When Ta2NbSnSe8 in Pmm2 is calculated with rev-vdW-DF2, the calculated VBM–CBM gap is 0.0 eV. When MnPd4Ag in P-1 (constrained to the MnPd4Cu lattice) is calculated with HSE06, the calculated VBM–CBM gap is 0.0 eV. We ran LMBJ on CO2 (carbon dioxide) in P42/mnm and found that its calculated VBM–CBM gap is 10.2 eV. In experiments on unstrained PtSn4 (orthorhombic PtSn4 type, Ccce), the band gap is 0 eV (metallic, no gap). When PtSn4 in Ccce (uniaxially strained by +1% along [100]) is calculated with r²SCAN, the calculated VBM–CBM gap is 0.0 eV. When C5H5N3O in P-1 (at 2 GPa) is calculated with vdW-DF, the calculated VBM–CBM gap is 2.1 eV. We ran AM05 on CrPt3 in P63/mmc (ferromagnetic alignment) and found that its calculated VBM–CBM gap is 0.0 eV. When La3Ni2N6 in I4/mmm (P = 3 GPa) is calculated with r²SCAN, the calculated VBM–CBM gap is 0.0 eV. We ran SCAN+rVV10 on TiWAl10 in P312 and found that its calculated VBM–CBM gap is 0.0 eV. In experiments on In5P2As3 (alloy, F-43m), the band gap is 0.79 eV (film, 77 K, photoluminescence). When In5P2As3 in I-4m2 (+1.6% (110) biaxial strain, out-of-plane dimension fixed) is calculated with HSE06, the calculated VBM–CBM gap is 0.5 eV. We ran OFR2 on Y4IrTe3 in I4/mmm and found that its calculated VBM–CBM gap is 0.0 eV. When ZnAl4Sb4S in R3m (constrained to the ZnAl4As4S lattice) is calculated with DSH, the calculated VBM–CBM gap is 0.9 eV. When Sc5HfMn4 in P4/mmm is calculated with MGGAC, the calculated VBM–CBM gap is 0.0 eV. We ran HSE06 on TiIr2Ga in I4/mmm (uniaxially strained by -1% along [001]) and found that its calculated VBM–CBM gap is 0.0 eV. When SrAl2ZrO6 in R32 (constrained to the BaAl2ZrO6 lattice) is calculated with HSE06, the calculated VBM–CBM gap is 5.0 eV. Experimentally, unstrained LaF3 (P-3c1) has a band gap of 10.0 eV (approximate value). We ran QSGW on LaF3 (lanthanum fluoride) in P63/mmc (uniaxially strained by -2% along [0001]) and found that its calculated VBM–CBM gap is 12.8 eV. When LiPt4Ni2Pd2 in Imm2 is calculated with HSE06, the calculated VBM–CBM gap is 0.0 eV. Experiment gives unstrained Sc2Se3 (Fddd) a band gap of 2.13 eV. When Sc2Se3 (scandium(III) selenide) in Immm (constrained to the Ag2Se3 lattice) is calculated with AM05, the calculated VBM–CBM gap is 0.0 eV. When Ru5Co2Ni5 in C2/m is calculated with HSE06, the calculated VBM–CBM gap is 0.0 eV. We ran HSE03 on HfNbS4 in P-3m1 (constrained to the HfNbSe4 lattice) and found that its calculated VBM–CBM gap is 0.0 eV. We ran evGW0@r²SCAN on He (helium) in Fm-3m (P = 4 GPa) and found that its calculated VBM–CBM gap is 28.0 eV. We ran OFR2 on Sr2CaIrSe6 in P21/c and found that its calculated VBM–CBM gap is 0.0 eV. When P2TeSeS in C2/m is calculated with PBEsol0, the calculated VBM–CBM gap is 1.5 eV. When BaMgGa4 in P6/mmm is calculated with vdW-DF-cx, the calculated VBM–CBM gap is 0.0 eV. When C6H6O7 in P212121 (P = 1 GPa) is calculated with r²SCAN+rVV10, the calculated VBM–CBM gap is 4.8 eV.